| Compound | Space group | System | Theory | Remark | Mean atomic volume [Å3/atom] | measured |
|---|---|---|---|---|---|---|
| CoNi3Cu4 | Cmm2 | - | MACE-MPA-0 (machine-learned potential) | - | 11.4 | - |
| ordered Mg0.5Cd0.5Se | P4/mmm | - | WC | - | 21.6 | - |
| Sc3IrO6 | R-3 | -1% biaxial strain in the (0001) plane | PBEsol | - | 11.5 | - |
| 2H-niobium diselenide | - | - | HSE06+D3(BJ) | doubtful: a label or description may not fit the structure that was computed | 20.5 | volume = 21.44 Å³/atom (diffraction) |
| ordered PbSe0.5Te0.5 | Fd-3m | - | LDA | - | 30.4 | - |
| Ca2PdAu3Ga2 | P3m1 | - | HSE06 | - | 20.5 | - |
| inverse Heusler Fe2CoSi | F-43m | +1% biaxial strain in the (001) plane | GAM | - | 11.0 | - |
| Y2AuMg | Fm-3m | +1% biaxial strain in the (111) plane | r²SCAN | - | 25.0 | - |
| ordered Hf0.5Zr0.5SnS4 | P2/m | - | r²SCAN+D3(BJ) | - | 22.9 | - |
| RuNiCoGa | F-43m | - | HSE06 | - | 12.5 | - |
| 9R-barium ruthenate | - | -2% biaxial strain in the (0001) plane | r²SCAN | - | 13.4 | unstrained BaRuO3 (R-3m): volume = 13.78 Å³/atom (diffraction) |
| Cu4Ag2Al9 | C2 | - | PET-MAD-S 1.6 (machine-learned potential) | - | 14.7 | - |
| TiMn5Ge2 | P-4m2 | at 12 GPa | r²SCAN | doubtful | 11.8 | - |
| TaSn2S3Se3 | P3m1 | - | r²SCAN+D3(BJ) | - | 23.3 | - |
| RuAsS | P21 | - | PET-OMat-S (machine-learned potential) | - | 16.6 | - |
| MgSe2 | Pnnm | - | SCAN+rVV10 | - | 22.8 | - |
| manganese aluminum boride MAB phase | - | -2% uniaxial strain along [001] | r²SCAN | - | 8.8 | unstrained Mn2AlB2 (Cmmm): volume = 9.35 Å³/atom (diffraction) |
| CdHgMgTe3 | I4mm | at 1 GPa | SevenNet-0 (machine-learned potential) | - | 27.9 | - |
| GeH3BCl5NSi | P21/m | - | rVV10 | - | 19.5 | - |
| ordered BeSn0.5Ge0.5As2 | I-4 | - | r²SCAN | - | 21.1 | - |
| Sc8Fe3RuPd4 | I4/mmm | at 12 GPa | PET-MAD-S 1.6 (machine-learned potential) | - | 15.1 | - |
| TaTiPtSe6 | Cm | at 0.5 GPa | r²SCAN+rVV10 | - | 22.2 | - |
| TaMo8 | I4/mmm | +1% biaxial strain in the (100) plane | EAM (force field) | - | 16.0 | - |
| CO2 (carbon dioxide) | P42/mnm | - | PET-MAD-S 1.6+D3(BJ) (machine-learned potential) | - | 14.2 | CO2 (Pa-3): volume = 14.82 Å³/atom (150 K, diffraction) |
| ordered ZnSnAs1.5P0.5 | C2 | - | LC-ωPBE | - | 23.4 | - |
| WTiMo2O8 | Cm | - | r²SCAN | - | 12.5 | - |
| Ga4Al2PSb5 | P3m1 | - | PBEsol | - | 27.2 | - |
| CaLaPt2Si4 | Amm2 | - | r²SCAN+rVV10 | - | 19.0 | - |
| RbKSrCr2O8 | R3m | +3% biaxial strain in the (0001) plane | r²SCAN | - | 16.1 | - |
| In5Ga2PSb6 | R3m | - | r²SCAN | - | 32.0 | - |
| bcc Fe | Im-3m | - | LDA | - | 10.5 | volume = 11.64 Å³/atom (10 K, diffraction) |
| La4Ag2PbGa | R-3m | +3.6% uniaxial strain along [11-20] | MACE-MPA-0 (machine-learned potential) | - | 29.2 | - |